Calculated properties

- Eu3SnZnTe5 [#160], under an applied pressure of 0.5 GPa: DFT-PBEsol spin polarization around the Fermi energy 93.00 %, highest spin moment of any atom 6.845 Bohr magnetons
- C12H4P2Se2 [P-1], at 4 GPa: HSE06+D3 calculated bandgap energy 0.92 eV
- InAl5As5Sb [#8], at the lattice parameters of InAl5P5Sb: DFT (r2SCAN) orientationally averaged effective hole mass (harmonic average) 0.266 m_e
- Ta5Cr2 [#166], +0.75% biaxial strain parallel to (0001): DFT (r2SCAN) V/N 16.3 Å3/atom
- V2NiRu7Si6 [#42], -2.25% biaxial strain parallel to (001): OFR2 electronic density of states near the Fermi level (within about 0.4 eV) 0.544 states/eV per atom
- LaOs2Zn2C [#123]: DFT-PBEsol electronic density of states near the Fermi level (within about 0.2 eV) 0.546 states/eV per atom
- FeRuIr4 [#10]: PBEsol+SOC electronic density of states near the Fermi level (within about 0.2 eV) 1.011 states/eV per atom, highest spin moment of any atom 2.000 Bohr magnetons, maximum on-site orbital magnetic moment (absolute value) 0.067 Bohr magnetons
- ZrPdGe [P-6m2]: hybrid DFT (HSE06) (remark: without LO-TO splitting) highest-frequency Γ mode without LO–TO splitting 238 cm^-1
- Mo3Mn2 [#123]: DFT-PBEsol ΔHf 0.13 eV/atom
- In6AlSb7 [#160]: PET-OMAD-S (machine-learned potential) arithmetic mean of the Voigt and Reuss shear moduli 21.30 GPa, Young's modulus (Voigt–Reuss–Hill average) 54.95 GPa, C11 74.35 GPa, C12 27.63 GPa, C13 25.93 GPa, C33 85.55 GPa
- C3H5N5 [P21/c], at 2 GPa: PET-OMat-S+D3(BJ) (machine-learned potential) (remark: without LO-TO splitting) highest-frequency Γ mode without LO–TO splitting 3105 cm^-1
- CrO [#189]: DFT-PBEsol (remark: not the ground state) calculated bandgap energy 0.00 eV
- Sb2AsS2 [C2/m]: rev-vdW-DF2 ΔHf -0.26 eV/atom
- Sb2S7 [P-1]: rev-vdW-DF2 (remark: doubtful) orientationally averaged effective hole mass (harmonic average) 1.419 m_e
- ordered In0.2Al0.4Ga0.4Sb [#1]: DFT-PBEsol V/N 30.0 Å3/atom
- AgCu2HfSe4 [#121]: SevenNet-l3i5 (machine-learned potential) C44 17.27 GPa, VRH Poisson's ratio 0.392, polycrystalline longitudinal sound velocity 3.413 km/s, S-wave velocity of the polycrystalline material 1.436 km/s, Debye temperature from elastic wave velocities 166.1 K
- SrMg2Sb2O8 [#147]: hybrid DFT (HSE06) calculated Eg^dir 4.276 eV
- Nb2WReS8 [Amm2]: hybrid DFT (HSE06) (remark: doubtful: it includes the strain energy of another functional's geometry) E − E(Pmm2 order, 0% unlike pairs) -73.69 meV per atom
- Ag2AuCu5 [#38], under an applied pressure of 15 GPa: v2-sregTM 589 nm reflectivity 73.42 %, n(589 nm) 1.010, Im(ñ) at 589 nm 3.340, n(193 nm) 1.130, Im(ñ) at 193 nm 1.446
- rock-salt GaN: SG4 V/N 9.4 Å3/atom [measured: GaN (P63mc): volume 11.52 Å³/atom (diffraction)]
- Pd4Co3Sn2 [#12]: PET-OMat-S (machine-learned potential) V/N 15.0 Å3/atom
- Cr2InC [#194], at the lattice parameters of V2InC: AM05 net magnetization 0.39 μB/atom
- NaSeO4 [#2]: DD-r2SCANH calculated bandgap energy 8.13 eV
- Co5PtCu [#107]: SevenNet-0 (machine-learned potential) ΔHf 0.05 eV/atom